First-principles data

| Crystal | Symmetry | Case | Method | Remark | Result | observed |
|---|---|---|---|---|---|---|
| RuIr | P4/mmm | 1:1 superlattice | r2SCAN | - | D(E) averaged from about 0.4 eV below to about 0.4 eV above EF 0.892 states/eV per atom; Drude plasma energy ħω_p averaged over directions 10.03 eV; in-plane Drude plasma frequency 10.08 eV; free-carrier plasma energy in the c direction 9.950 eV; (ρλ)_avg over directions 3.963 10⁻¹⁶ Ω m²; basal-plane ρλ 3.911 10⁻¹⁶ Ω m² | - |
| L12 Ni₃Ge | - | - | PBE | doubtful | D(E) averaged from about 0.4 eV below to about 0.4 eV above EF 0.592 states/eV per atom | - |
| SnPbSi4Ge6 | Pmm2 | 1 + 1 superlattice | SCAN | - | D(E) averaged from about 0.4 eV below to about 0.4 eV above EF 0.046 states/eV per atom | - |
| InMnO₃ | P6₃/mmc | - | r2SCAN | not the ground state | D(E) averaged from about 0.4 eV below to about 0.4 eV above EF 0.102 states/eV per atom; degree of spin polarisation around EF 96.44 %; maximum spin magnetic moment on a single atom 3.729 μB | InMnO3 (P63cm): ordered moment = 3.25 μB (for Mn, at 1.5 K, by neutron diffraction, on a powder) |
| AuPbO₂ | P6₃/mmc | - | TPSS | - | D(E) averaged from about 0.4 eV below to about 0.4 eV above EF 0.341 states/eV per atom | - |
| FeCoB₂ | Pmn2₁ | - | AM05 | - | D(E) averaged from about 0.4 eV below to about 0.4 eV above EF 0.685 states/eV per atom; maximum spin magnetic moment on a single atom 1.201 μB | - |
| Pb₄MnFeSe₄Te₂ | P3m1 | 1:1 superlattice | WC | - | D(E) averaged from about 0.4 eV below to about 0.4 eV above EF 0.384 states/eV per atom; degree of spin polarisation around EF -52.62 %; maximum spin magnetic moment on a single atom 4.530 μB | - |
| HfZrTi₂N₂ | P2₁ | 2:2 superlattice | vdW-DF-cx | - | D(E) averaged from about 0.4 eV below to about 0.4 eV above EF 0.519 states/eV per atom | - |
| V₃Mn₃Sn₂ | P6̄m2 | - | PBEsol | - | D(E) averaged from about 0.4 eV below to about 0.4 eV above EF 0.901 states/eV per atom; degree of spin polarisation around EF 8.15 %; maximum spin magnetic moment on a single atom 1.525 μB | - |
| PdAuSn4Bi4 | C2 | 1 + 1 superlattice | r2SCAN | - | D(E) averaged from about 0.4 eV below to about 0.4 eV above EF 0.454 states/eV per atom | - |
| half-Heusler DyPtBi | - | - | r2SCAN | doubtful | D(E) averaged from about 0.4 eV below to about 0.4 eV above EF 1.504 states/eV per atom; degree of spin polarisation around EF -86.20 % | - |
| Hf₂Zr₂NbVN₆ | P3m1 | 1:1 superlattice | PBEsol | not the ground state | D(E) averaged from about 0.4 eV below to about 0.4 eV above EF 0.456 states/eV per atom; maximum spin magnetic moment on a single atom 0.071 μB | - |
| ordered W₀.₅Mo₀.₅N | P6₃/mmc | - | PBE | - | D(E) averaged from about 0.4 eV below to about 0.4 eV above EF 0.363 states/eV per atom | - |
| Ta₃Nb₃C₂N₄ | Pmm2 | 1:1 superlattice | PBEsol | - | D(E) averaged from about 0.4 eV below to about 0.4 eV above EF 0.383 states/eV per atom | - |
| Li₄In₂SbAs | P4/mmm | 1:1 superlattice | PBE+D3 | doubtful | D(E) averaged from about 0.4 eV below to about 0.4 eV above EF 0.279 states/eV per atom | - |
| Hf₂Mo₂CN₃ | P3m1 | - | PBEsol | doubtful | D(E) averaged from about 0.4 eV below to about 0.4 eV above EF 0.585 states/eV per atom | - |